Calculated properties

With vdW-DF-cx, we obtain for cubic Au1 Ca1 Sr3 in Pm-3m a bulk modulus of 27 GPa. With HSE12, we obtain for Sc2SeS in R-3m a density of states within about 0.2 eV of the Fermi level of 0.336 states/eV per atom and a mean Fermi velocity of 5.185 10⁵ m/s. When unstrained Cd1 Se2 Zn1 (alloy, F-43m) is measured, the band gap is 2.1 eV (experimental value quoted from Adachi's 2009 compilation). Calculations on rhombohedral Cd1 Se2 Zn1 in R3m (-2% (0001) biaxial strain) with HSE06 hybrid DFT yield a calculated band gap of 1.66 eV. Calculations on tetragonal Rh6 Sn1 W1 in P4/mmm with rMGGAC yield a density of states within about 0.2 eV of the Fermi level of 0.561 states/eV per atom. With DFT (PBEsol), we obtain for Sr2ZrPdO6 in Fm-3m a static permittivity of 33.0. Calculations on triclinic Hf4 Mg3 N3 Zr2 in P-1 with DFT (PBEsol) yield a volume of 17.1 Å³ per atom. Calculations on rhombohedral Hg1 I4 Mg2 in R-3m with r2SCAN meta-GGA yield a mean electron mass of 0.45 electron masses. With DD-RSH-CAM, we obtain for Ba3SrNb2O9 in P-3m1 (+2% uniaxial strain along [11-20]) a calculated smallest direct gap of 5.708 eV.